DFT results

cubic Sn4Rb3(211) surface (No. 217); r2SCAN (remark: perhaps lowered by a distortion); surface energy γ 0.10 J m-2
cubic InAc2Te (No. 225); r2SCAN; net magnetic moment μ 0.00 μB per atom
spinel Cr2CuTe4(100) surface; r2SCAN; adsorption energy of the undissociated H2O molecule with the r²SCAN meta-GGA -0.80 eV
tetragonal Nb7TiSi8O32 (No. 121); HSE06; net magnetic moment μ 0.06 μB per atom
monoclinic Nb2PbO6 (No. 15); HSE06; formation enthalpy -2.44 eV per atom
tetragonal Cd3MgSe4 (No. 121); r2SCAN+rVV10; formation enthalpy -0.91 eV per atom
monoclinic In2BaF8 (No. 12); r2SCAN; modulus of rigidity 37 GPa; Young's modulus (Y) 100 GPa
Bi4O7 (P-1); the study of doping limits (r2SCAN, against HSE06's band edges); EF − EV at the p-type doping limit 0.62 eV
monoclinic NbMnSe5 (No. 11); r2SCAN; modulus of rigidity 16 GPa; Young's modulus (Y) 39 GPa
Ti5RuNb18O36 (P1); r2SCAN+U; modulus of rigidity 71 GPa; Young's modulus (Y) 185 GPa
orthorhombic Ir2Y5Te2(100) surface (No. 64); r2SCAN+rVV10; surface energy γ 0.59 J m-2
D022 TaNi3 (I4/mmm), (110) surface, no spin; r2SCAN; WF 4.56 eV
trigonal CoBaO2(0001) surface (No. 152); the study of adsorption in HSE06+D4 (starting from r2SCAN's structures); HSE06+D4 adsorption energy of hydrogen -0.36 eV
monoclinic Al4Tc(041) surface (No. 8); r2SCAN; surface energy γ 1.49 J m-2
triclinic Ag2Te4O11 (No. 2); HSE06, of the electrons alone, at long wavelengths; optical anisotropy Δn 0.155; refractive index 2.160
monoclinic InCd2LiS4 (No. 8); HSE06; computed band gap 2.34 eV
monoclinic ScMn3Bi4O12 (No. 5); r2SCAN (remark: the magnetic order is undecided); maximum local magnetic moment 3.29 μB; Js 0.55 T; energetic preference for ferromagnetism over the lowest-lying alternative ordering 0.0 meV per magnetic atom
monoclinic CdTl2Te2 (No. 14); r2SCAN+rVV10; D_calc 7.80 g/cm^3; E_coh 2.59 eV per atom
orthorhombic ZnYCsTe3 (No. 63); r2SCAN; formation enthalpy -1.32 eV per atom
tetragonal NbAcO4 (No. 88); r2SCAN, of the electrons alone, at long wavelengths; optical anisotropy Δn 0.040; refractive index 2.006
rhombohedral Mo31O48Te (No. 146); r2SCAN+U; modulus of rigidity 57 GPa; Young's modulus (Y) 156 GPa
orthorhombic BN (No. 42); r2SCAN+D4; εs 5.1 [measured: BN (cubic): static permittivity 7.1 (polycrystal, 298 K, hot-pressed compact of crystallites, infrared reflectivity oscillator analysis)]
orthorhombic GaDy3O6 (No. 36); r2SCAN+rVV10; atomic volume 13.1 Å³/atom [measured: volume 13.43 Å³/atom (diffraction)]
SrIn2S4 (Imma), (211) surface; r2SCAN; surface energy γ 0.25 J m-2